| crystal | symmetry | case | functional | result | expt. |
|---|---|---|---|---|---|
| Mn$_{5}$Na$_{3}$O$_{10}$ | C2/m, #12 | - | r2SCAN+U | volume per atom 11.6 A^3/atom | - |
| PaRbS$_{3}$ | I4/mcm, #140 | - | DFT (r2SCAN) | volume per atom 29.0 A^3/atom | - |
| AlHgPd$_{6}$ | P4/mmm, #123 | - | DFT (r2SCAN) | magnetization M 0.00 μB per atom | - |
| Hf(SeO3)2 | C2/m | orbitals: Hf O Se | r2SCAN+rVV10 | proportion of selenium p states at the bottom of the conduction band of a free-standing single layer 19 % | - |
| Ni$_{3}$Rb$_{2}$S$_{4}$ | Fmmm, #69 | - | evGW0 from r2SCAN | evGW0 direct band gap 1.96 eV | - |
| molybdenum dichloride dioxide (MoO$_{2}$Cl$_{2}$) | Cmc2$_{1}$, #36 | - | r2SCAN+rVV10 | magnetization M 0.00 μB per atom | - |
| Pt$_{4}$Sc$_{3}$Ge$_{4}$ | Immm, #71 | - | DFT (r2SCAN) | density 10.61 g/cm^3; decomposition energy (negative if stable) 57 meV/atom; E$_{coh}$ per atom 5.54 eV per atom; density of states at the Fermi energy 0.34 per eV per atom | - |
| MgSrC$_{4}$ | R32, #155 | - | DFT (r2SCAN) | density 2.40 g/cm^3; decomposition energy (negative if stable) 197 meV/atom; E$_{coh}$ per atom 5.55 eV per atom | - |
| iron orthosilicate (Fe$_{2}$SiO$_{4}$) | R3m, #160 | - | DFT (r2SCAN) | volume per atom 9.8 A^3/atom | Fe2SiO4 (Pnma): volume = 10.78 Å³/atom (296 K, diffraction) |
| RbPbF3 | P63 | - | DFT (r2SCAN) | formation energy from the elements -2.57 eV per atom | - |
| SnHf$_{2}$SrBa$_{2}$O$_{9}$ | P$\bar{3}$m1, #164 | - | DFT (r2SCAN) | formation energy from the elements -3.26 eV per atom | - |
| OsMnSr$_{2}$O$_{6}$ | P4/m, #83 | - | hybrid DFT (HSE06) | bandgap calculated with the HSE06 hybrid functional 0.00 eV | - |